Formula  Symmetry  Case  experiment  Functional  Result
ordered Mo0.5W0.5SeTe  P-6m2, No. 187  1 + 1 superlattice  -  PBE+D3(BJ)  density 8.766 g/cm³; mean distance to the nearest neighbour 2.630 Å; lattice constant a 3.388 Å; lattice constant c 13.21 Å; mean distance from W to its 6 nearest neighbours 2.709 Å; mean distance from Mo to its 6 nearest neighbours 2.552 Å
YAlGe  Cmcm, No. 63  -  a = 4.05, b = 10.44, c = 5.765 Å (cell quoted from a 1990 structure determination, on the paper's own axes)  PBE  density 5.091 g/cm³; mean distance to the nearest neighbour 2.804 Å; lattice constant a 4.067 Å; lattice constant b 10.46 Å; lattice constant c 5.781 Å; mean distance from Ge to its 9 nearest neighbours 2.884 Å